TM predicts that orthorhombic Au8Cu6InGa [Cmmm] has a density of states within about 0.4 eV of the Fermi level of 0.307 states/eV per atom.
DFT (r2SCAN) predicts that a substitutional manganese impurity at the nickel site in hexagonal perovskite barium nickelate (1/12 substitution) has a lattice constant a of 5.655 Å, a lattice constant c of 4.783 Å, a mean distance from the doped site to its 6 nearest neighbours of 1.893 Å and a change in volume per atom of 0.299 %.
DFT-PBEsol predicts that the (11-20) surface of LaPt4CuGa2 [R-3m] (10.6 Å film) has a work function of 4.5 eV.
DFT (r2SCAN) gives monoclinic ordered Sn0.25Si0.75 [Pm] a density of states within about 0.4 eV of the Fermi level of 0.102 states/eV per atom.
DFT-PBEsol gives orthorhombic CdIrSn2 [Cmcm] a volume of 21 Å³ per atom.
r2SCAN+D3(BJ) gives a substitutional lead impurity at the tantalum site in 2Ha-tantalum diselenide (x_Pb = 25%) a density of states within about 0.4 eV of the Fermi level of 0.671 states/eV per atom.
PET-OMAD-S (machine-learned potential) gives monoclinic BeHg4Se3TeS [C2] a volume of 26 Å³ per atom.
HSEsol predicts that a (111)-oriented film of Ir6Al2B (with a thickness of about 9 Å, orientation given in the ordered crystal's own axes) has a density of states within about 0.2 eV of the Fermi level of 0.574 states/eV per atom.
TM gives a (010)-oriented surface of orthorhombic FeN2 (iron dinitride) [Pnnm] (9.1 Å thick film) a net magnetic moment of 0.3 μB per atom.
DFT-PBEsol gives a substitutional arsenic impurity at the sulfur site in monoclinic Cd3SSe2 [Cc] (1/6 substitution) a substitution energy of 2.3 eV.
SevenNet-l3i5 (machine-learned potential) predicts that a substitutional tantalum impurity at the hafnium site in tetragonal ScHfZr2 [P4/mmm] (1/8 substitution) has a substitution energy of 0.5 eV.
Experimentally, Co3B (Pnma) has an ordered moment of 1.116 μB (for Co, saturation magnetization). hybrid DFT (HSE06) gives Co3B [Pnma] a density of states within about 0.4 eV of the Fermi level of 0.325 states/eV per atom, a spin polarisation near the Fermi level of -39.42 % and a largest spin moment on one atom of 1.818 μB.
SevenNet-l3i5 (machine-learned potential) predicts that a substitutional ruthenium impurity at the niobium site in Cu3Au-type NbIr3 (1/8 substitution) has a substitution energy of 2.4 eV.
PBEsol+DMFT predicts that cubic TaTi3Mn8Al4 [Pm-3m] has a largest lasting moment of a d shell in the paramagnet of 1.269 μB, a largest instantaneous moment of a d shell of 2.275 μB and a mass enhancement of the quasiparticles of 2.581.
hybrid DFT (HSE06) gives a substitutional tin impurity at the indium site in monoclinic MnCo2InN [P2/m] (1/6 substitution) (remark: not the ground state; doubtful: it includes the strain energy of another functional's geometry) a substitution energy of 0.2 eV.
SevenNet-l3i5 (machine-learned potential) predicts that CsFeI2Br [C2/m] (remark: doubtful: it relaxed to a cell whose proportions differ from the given one's by over 8%) has a highest zone-centre vibration of the computed cell of 245.8 cm⁻¹.
vdW-DF-cx gives monoclinic Hf4Nb2Al3C3 [C2/c] (remark: doubtful: it includes the strain energy of another functional's geometry) a formation energy of -0.7 eV per atom.
BEEF-vdW gives orthorhombic In2SnGeGa2Te6 [Amm2] a calculated band gap of 0.0 eV.
rev-vdW-DF2 gives a (100)-oriented surface of tetragonal SrAuP [I41md] (6.4 Å thick film) (remark: doubtful: it includes the strain energy of another functional's geometry) a surface energy of 1.1 J/m².
DFT-PBEsol gives B20 NiSi [P213] a density of states within about 0.4 eV of the Fermi level of 0.350 states/eV per atom.
MACE-MPA-0 (machine-learned potential) predicts that orthorhombic BaAu2SiS2Se2 [P21212] has a volume of 28 Å³ per atom.
HISS predicts that rhombohedral Ta2RuNiSi2 [R3m] (remark: doubtful) has a hole mass (harmonic mean over directions) of 0.778 m_e.
r2SCAN+rVV10 predicts that a substitutional magnesium impurity at the chromium site (4-fold site) in monoclinic Ca2Cr2O5 [Cm] (1/8 substitution) (remark: not the ground state) has a net spin moment of the cell of 20 μB and a largest spin moment on one atom of 2.515 μB.
DFT (r2SCAN) gives orthorhombic Zr2Ru3NiSi2Ge [Amm2] a formation energy of -0.6 eV per atom.